CoCl2, sheet, two layers, turned 180°, Cl over a deeper Cl
functional: DFT (LDA)
work function: 6.23 eV

Al2MnNi [P4/mmm]
functional: DFT-PBE
net magnetic moment: 0.54 μB/atom
observed: Ni0.5Mn0.5Al (alloy, Pm-3m): saturation moment per atom 0.385 μB (4 K, vibrating sample magnetometry)

marcasite-type As2Os
functional: DFT-PBEsol
hole mass (harmonic mean over directions): 1.175 m_e
highest zone-centre vibration of the computed cell: 323.8 cm⁻¹

Ti2AlSb [Pmmm]
functional: PET-OMat-S (machine-learned potential)
formation energy: -0.30 eV/atom